DFT results

Within r2SCAN, CeOs3B2 [P6/mmm] is found to have a V/N of 13.4 A^3/atom.
magnesium zinc tin arsenide (MgZnSn₂As₄) [I4̄] was studied in HSEsol, where its V/N equals 25.9 A^3/atom.
Within r2SCAN+rVV10, SrAg2SnS4 [I222] is found to have a V/N of 23.5 A^3/atom.
Within r2SCAN+rVV10, Sc₅GeTe₄ [R3̄m] is found to have a V/N of 24.5 A^3/atom.
NbP [I41md] was studied in r2SCAN, where its V/N equals 16.0 A^3/atom.
Within r2SCAN, intermetallic CaGdAl₄ [F4̄3m] is found to have a V/N of 20.8 A^3/atom.
Within PBEsol, lanthanum molybdenum oxide (LaMoO₄) [I4₁/a] is found to have a V/N of 13.9 A^3/atom.
Within r2SCAN+U, CaCr(PO4)2 [C2/m] is found to have a V/N of 11.7 A^3/atom.
Rb₂SiS₃ [C2/m] was studied in r2SCAN+rVV10, where its V/N equals 29.0 A^3/atom. When it is measured, the volume is 29.48 Å³/atom (296 K, diffraction).
sodium barium mercury oxide (Na₂BaHg₂O₄) [P4/nbm] was studied in r2SCAN, where its V/N equals 19.4 A^3/atom.
Tl2HfS3 [P21/m] was studied in HSE06, where its V/N equals 26.8 A^3/atom.
Within r2SCAN+rVV10, ordered Mg₀.₂Zn₀.₈Se [P3m1] is found to have a V/N of 23.2 A^3/atom.
Rb2HgSnS4 [C2] was studied in HSE06, where its V/N equals 30.7 A^3/atom.
TlTaS3 [Pnma] was studied in r2SCAN, where its V/N equals 23.8 A^3/atom. As measured, it has a volume of 22.97 Å³/atom (diffraction).
Within r2SCAN, BiNb2O6 [C2/m] is found to have a V/N of 14.2 A^3/atom.
Within r2SCAN, CsPrO2 [P63/mmc] is found to have a V/N of 20.6 A^3/atom.